Computed values

Crystal, Symmetry, experiment, Method, V/N [Å3/atom]
NiAu2F8, C2/m, NiAu2F8 (P21/c): volume 13.70 Å³/atom (diffraction), rVV10, 14
V, Fddd, V (Im-3m): volume 13.89 Å³/atom (diffraction), r2SCAN, 13
PbSnSe2, R3m, -, HSE06, 30
WCoP, P-62m, -, r2SCAN, 12